TlPd2Sc2 (#65) by r2SCAN → density 8.51 g/cm3, ΔE vs. competing phases 50 meV/atom, crystal binding energy relative to isolated atoms 4.38 eV/atom, density of states at the Fermi level 0.44 per eV per atom
CdBeS2 (Pna21) by r2SCAN, of the electrons alone, at long wavelengths → birefringence Δn 0.061, refractive index 2.305
SnFeAg2Te4 (#121) by r2SCAN → net spin moment 0.0 Bohr magnetons per atom
Ni3RhSi4 (P21/m), start: r²SCAN by G₀W₀@r2SCAN → excited-electron lifetime at 2 eV from one-shot GW 9.5 fs, G₀W₀ IMFP for 2 eV electrons 4.9 nm, quasihole lifetime at 2 eV from one-shot GW 10.0 fs, G0W0 hole inelastic mean free path at 2 eV 1.2 nm, G₀W₀ IMFP for 5 eV electrons 1.8 nm
ordered Sn0.25Ge0.5Si0.25 (#122) by Boltzmann equation in the hybrid HSE06 → coherence (tunnelling) conductivity normalised to total κL at room temperature (HSE06 + BTE) 0.56 %, κL anisotropy (max/min) at room temperature from the HSE06 phonon BTE 1.16, smallest principal value of the HSE06 BTE lattice thermal conductivity tensor at room temperature 27.20 W/m·K, avg. phonon linewidth/frequency (300 K, BTE, HSE06) 0.25 %, directionally averaged HSE06 κL at room temperature 30.04 W/m·K
MgGd3O (#221) by r2SCAN → heat of formation -1.2 eV/atom
GdAlO3 perovskite (Pnma) by PBEsol, on the structure from r2SCAN → ε∞ (PBEsol) 4.61
V5C2 (#2) by r2SCAN → net spin moment 0.0 Bohr magnetons per atom
actinium sesquisulfide (Ac2S3) (#167) by Boltzmann equation in r2SCAN → proportion of κL due to wave-like phonon tunnelling at room temperature (Boltzmann equation, r2SCAN) 3.29 %, lattice thermal conductivity anisotropy ratio κ_max/κ_min at room temperature (BTE, r2SCAN) 1.14, lowest principal lattice thermal conductivity at room temperature from the phonon Boltzmann equation with r2SCAN force constants 3.12 W/m·K, average phonon linewidth-to-frequency ratio at room temperature from the Boltzmann transport equation with r2SCAN 2.18 %, isotropic average of the lattice thermal conductivity at room temperature at the r2SCAN level 3.41 W/m·K
In3MgSc4 (#139) by r2SCAN+rVV10 → modulus of rigidity (G) 37 GPa, E-modulus 95 GPa
AgAl8 (P-3m1) by r2SCAN → V/N 16 A^3/atom
Al2La2Ge3 (#166) by r2SCAN → heat of formation -0.7 eV/atom
Ga2CuTi (101) surface (#123) by r2SCAN → electron work function 4.3 eV
KSbP2Se6 (#4) by DD-r2SCANH with spin-orbit coupling → calculated VBM–CBM gap 2.8 eV
ZnNa2GeO4 (#7) by TASK → calculated difference between the minimum direct gap and the fundamental gap with the TASK functional 0.09 eV
Al2GeSe (#122) by r2SCAN → heat of formation -0.4 eV/atom
InSe3 (#1) by HSE06+D3 → calculated VBM–CBM gap 1.4 eV
ordered Hf2.5Zr0.5C2 (#12) by anisotropic Eliashberg theory in r2SCAN → anisotropic Eliashberg Tc (r2SCAN) 13.1 K
ScZnCsS3 (#63) by DD-r2SCANH with spin-orbit coupling → offset of the lowest direct gap above the band gap computed with DD-r²SCANH 0.07 eV
MgFe6Ge6 (P6/mmm) by r2SCAN → density 7.34 g/cm3, ΔE vs. competing phases 25 meV/atom, crystal binding energy relative to isolated atoms 4.14 eV/atom, density of states at the Fermi level 0.25 per eV per atom [observed: density = 7.3 g/cm³]
GaCuTeO6 (#102), temperature: 300 by r2SCAN+U → four-phonon scattering fraction for heat-carrying modes at room temperature from the Boltzmann transport equation with r2SCAN+U 3.8 %, thermal-conductivity-weighted median phonon mean free path Λ50 at room temperature (Boltzmann transport, r2SCAN with Hubbard U) 87.0 nm
SrBON (P21/c) by HSE06 → calculated VBM–CBM gap 4.8 eV
Pt3Na2Ge (#166) by r2SCAN → net spin moment 0.0 Bohr magnetons per atom
strontium monoaluminate (SrAl2O4) (#14) by HSE06 → calculated VBM–CBM gap 6.1 eV [observed: SrAl2O4 (P21): optical gap = 6.5 eV (onset of fundamental absorption in VUV spectra)]